DFT results

PBE run on BiVS₄ (P-6m2), +2.4% strain applied along the [1-100] axis finished: electronic density of states near the Fermi level (within about 0.2 eV) = 0.747 states/eV per atom, near-EF spin polarization = -20.46 %, maximum spin magnetic moment on a single atom = 0.640 μ_B
WC run on Zr₃Mo₃Bi₂ (R32) (remark: doubtful: it includes the strain energy of another functional's geometry) finished: heat of formation = 0.0 eV/atom
PBEsol run on LiNbO3-type LiTaO₃, -1% strain applied along the [11-20] axis finished: atomic volume = 10 Å^3/atom; vs experiment: unstrained LiTaO3 (R3c): volume = 10.56 Å³/atom (diffraction)
B3PW91 run on CuAlTe₂ (P3m1), +0.5% equibiaxial strain in (0001) finished: calculated Eg = 0.0 eV; vs experiment: unstrained CuAlTe2 (I-42d): band gap = 2.06 eV
PET-OMat-S (machine-learned potential) run on MgAg₂In (Fm-3m) finished: modulus of rigidity (Hill average) = 15.74 GPa, E_Hill = 43.89 GPa, c11 = 72.58 GPa, c12 = 67.59 GPa, c44 = 41.28 GPa, Voigt-Reuss-Hill Poisson ratio ν_VRH = 0.394
PBEsol0 run on SnGeSb₄Te₈ (Cm), +2% strain applied along the [001] axis (remark: doubtful: the step to a band edge, which was taken from another method's bands, may not hold here) finished: calculated direct band gap = 1.264 eV
PBE run on hcp Ni (P63/mmc) finished: ρ_calc = 8.943 g/cc, average nearest-neighbor distance = 2.481 angstrom, a = 2.481 angstrom, unit-cell edge length c = 4.089 angstrom, minimum Ni–neighbor distance d_min = 2.481 angstrom; vs experiment: a = 2.5, c = 4.09 Å (hexagonal, condensed from nickel vapour); Ni (fcc, Fm-3m): density = 8.8 g/cm³ (298 K)
PET-MAD-S 1.6 (machine-learned potential) run on InAl2Sb3 (P3m1) finished: atomic volume = 31 Å^3/atom
r2SCAN+rVV10 run on ZrSe₂ (P-3m1), under an applied pressure of 2 GPa (remark: doubtful) finished: electronic density of states near the Fermi level (within about 0.2 eV) = 0.042 states/eV per atom
MS2 run on SnGeO₄ (I-4m2) finished: heat of formation = -1.8 eV/atom
revPBE run on MnCo3 (R-3m), -1.5% biaxial strain in the (0001) plane, other dimensions held finished: electronic density of states near the Fermi level (within about 0.2 eV) = 1.152 states/eV per atom, average band velocity magnitude at EF = 2.862 10⁵ m/s, near-EF spin polarization = -39.03 %, maximum spin magnetic moment on a single atom = 2.763 μ_B; vs experiment: unstrained Co0.75Mn0.25 (alloy, Fm-3m): ordered moment = 0.6 μB (for Co, average moment)
PBE run on Ti2GeSi3 (Aem2) finished: heat of formation = -0.3 eV/atom